According to MACE-MPA-0 (machine-learned potential), trigonal ordered Hg$_{0.25}$Zn$_{0.75}$S (space group P3m1) has a volume of 22 Å3/atom.

At the PBE level, cubic WO$_{3}$ (space group Pm$\bar{3}$m) (biaxial ε$_{∥}$ = -0.5%, (001) plane) shows a lowest zone-center optical phonon frequency (negative if imaginary) of -292.3 cm-1.

At the RPBE level, MgO (space group Fm-3m) shows a computed bandgap of 4.1 eV. Experiment gives it a band gap of 7.7 eV (approximate).

According to PBE, rhombohedral AlGaCO (space group R3m) (P = 20 GPa) (remark: without LO-TO splitting) has a top zone-centre optical mode of 774 cm-1.

At the PBE level, hexagonal AuCNS (space group P6$_{3}$mc) shows an electron effective mass m* of 0.49 m₀.

At the LDA level, monoclinic In$_{2}$GeSnO$_{7}$ (space group Cm) shows an electron effective mass m* of 0.22 m₀.

At the HSE06@PBE level, a 2D form of GaTe shows an electron affinity χ of 3.5 eV.

At the rigid-ion Morse (force field) level, monoclinic ordered Ge$_{0.5}$Sn$_{0.5}$O$_{2}$ (space group P2$_{1}$/c) shows a lowest zone-center optical phonon frequency (negative if imaginary) of 155.5 cm-1.

According to r2SCAN, cubic TiO has a volume of 10 Å3/atom. In experiments on it, the volume is 9.89 Å³/atom (diffraction).

According to PBEsol, monoclinic ordered W$_{0.5}$Mo$_{0.5}$Si$_{2}$ (space group C2/m) (+1.5% uniaxial deformation along [001]) has a lattice parameter a of 8.454 Å, a lattice parameter b of 3.186 Å, a cell parameter along the c axis of 6.492 Å, a ρ of 8.066 g/cc, a mean NN distance of 2.590 Å and a minimum first-shell distance around Mo of 2.612 Å.

According to HSEsol, hexagonal MnMoN$_{2}$ (space group P$\bar{6}$m2) (P = 3 GPa) has a computed bandgap of 0.0 eV.

At the PBE level, ZrMoN2 (space group P-3m1) shows a mean density of states in a window of roughly ±0.2 eV centred on E$_{F}$ of 0.309 states/eV per atom.

According to PBEsol, orthorhombic ZrNb$_{2}$N$_{3}$ (space group Immm) has a mean density of states in a window of roughly ±0.2 eV centred on E$_{F}$ of 0.385 states/eV per atom.

According to PET-MAD-S 1.6 (machine-learned potential), trigonal HfMo$_{2}$CN$_{2}$ (space group P3m1) (P = 2 GPa) has a volume of 12 Å3/atom.

According to LDA, Pd (space group Fm-3m) has a volume of 14 Å3/atom. As measured, it has a volume of 14.71 Å³/atom (diffraction).

According to r2SCAN, tetragonal SnWO$_{5}$ (space group I4mm) (lattice parameters set to TiWO$_{5}$ values) (remark: doubtful) has an electron effective mass m* of 1.09 m₀.

According to PBE+U, CsK3Mn2F12 (space group P-4m2) has a heat of formation of -2.9 eV per atom.

According to PBEsol, tetragonal Sr$_{2}$ZrSnO$_{6}$ (space group P4mm) has a heat of formation of -2.8 eV per atom.

According to r2SCAN, hexagonal Ta$_{3}$AlC$_{2}$ (space group P6$_{3}$/mmc) (biaxial ε$_{∥}$ = +1.2%, (0001) plane) has a volume of 13 Å3/atom. In the lab, unstrained Ta3AlC2 (P63/mmc) shows a volume of 13.18 Å³/atom (293 K, diffraction).

At the PBEsol level, monoclinic ordered Sc$_{0.75}$Al$_{0.25}$N (space group Pm) (lattice parameters set to In$_{3}$AlN$_{4}$ values) shows a B$_{0}$ of 118 GPa.

According to MACE-MPA-0+D3(BJ) (machine-learned potential), monoclinic ScInAl$_{2}$O$_{6}$ (space group Cm) has a lowest zone-center optical phonon frequency (negative if imaginary) of 94.65 cm-1.

According to SevenNet-l3i5 (machine-learned potential), trigonal ordered HgS$_{0.75}$Se$_{0.25}$ (space group P3m1) has a lowest zone-center optical phonon frequency (negative if imaginary) of 19.95 cm-1.

At the SevenNet-0 (machine-learned potential) level, triclinic Li$_{3}$Te$_{4}$TaO$_{12}$ (space group P1) (biaxial ε$_{∥}$ = -1.5%, (001) plane) shows an energy relative to the unstrained structure of 0.756 meV/atom and an avg. in-plane stress (+ = tension) of -0.569 GPa.

According to PBEsol, trigonal MgCd$_{2}$S$_{2}$Se (space group P3m1) (-2.4% equibiaxial strain in (11$\bar{2}$0), other strain components zero) has a mean NN distance of 2.465 Å, a minimum first-shell distance around Cd of 2.486 Å and a maximum distance from Cd to its first-shell neighbors of 2.590 Å.